- In1 N4 Sc1 Y2 in I-4m2: PBE (remark: doubtful) mean high-frequency relative permittivity 10.16
- Mo4AlS8 in F-43m, at 4.5 GPa: PBEsol volume per atom 16.7 Å^3/atom; vs observed: Mo4AlS8 (F-43m) at ambient pressure: volume = 17.65 Å³/atom (diffraction)
- CsRbSc2Se4 in C2/m, -1.5% uniaxial strain along [001]: PBE0 calculated lowest direct band-gap energy E_dir 3.059 eV
- N4 Nb1 O4 Ta3 in Cm, -1% biaxial strain in the (100) plane: r2SCAN calculated E_gap 2.43 eV